PBEsol+D3(BJ) predicts that MgBe2Zn2S5 in R3m has a calculated band gap of 2.66 eV.
LDA predicts that rhombohedral SiCl₃ in R3̄ (at 8 GPa) has a lowest optical phonon at the zone centre (negative if imaginary) of 72.53 cm⁻¹.
PET-OMAD-S (machine-learned potential) predicts that trigonal Cd₂Zn₄Se₃Te₃ in P3m1 has a volume of 27.1 Å³ per atom.
LDA predicts that TiRuRhSn in F-43m has a volume of 15.0 Å³ per atom.
optPBE-vdW predicts that tetragonal HfPdNi in I4mm has a volume of 15.9 Å³ per atom.
revTPSS gives LiNiP in P4/nmm (remark: doubtful: the cell isn't fully relaxed) a volume of 12.8 Å³ per atom.
PBEsol+DMFT gives orthorhombic LaLuCo₂Si₂ in Imma a largest lasting moment of a d shell in the paramagnet of 0.126 μB, a largest instantaneous moment of a d shell of 1.384 μB and a mass enhancement of the quasiparticles of 1.157.
LDA predicts that K2BiIO6 in Fm-3m (remark: without LO-TO splitting) has a highest zone-center phonon frequency of 646 cm⁻¹.
r²SCAN gives hexagonal Zr₄InC₂Se in P6̄m2 a formation energy of -1.14 eV per atom.
r²SCAN+rVV10 predicts that PtTeBr2 in P21/m has a calculated band gap of 1.18 eV.
HSE gives Cd4SrO5 in I4/m a calculated smallest direct gap of 2.273 eV and a hole mass (harmonic mean over directions) of 1.278 m_e.
GGA-PBEsol predicts that orthorhombic BiCuHfS₄ in Imma has a volume of 21.4 Å³ per atom.
HSE gives LaScTa2O8 in C2 a calculated band gap of 5.32 eV.
r²SCAN gives Fe3Al in Fm-3m a lattice constant a of 5.788 Å, a density of 6.662 g/cm³ and a mean distance to the nearest neighbour of 2.506 Å. Measurements on it find a = 5.791 Å and a density of 6.7 g/cm³.
HSE gives orthorhombic TiNiB in Cmcm a density of states within about 0.2 eV of the Fermi level of 0.384 states/eV per atom.
r²SCAN+SOC gives CuAl2-type Ta2Ni in I4/mcm (-3% biaxial strain in the (001) plane) a density of states within about 0.2 eV of the Fermi level of 0.952 states/eV per atom, an energy relative to the unstrained cell of 42.09 meV/atom and a mean in-plane stress, positive in tension of -14.78 GPa.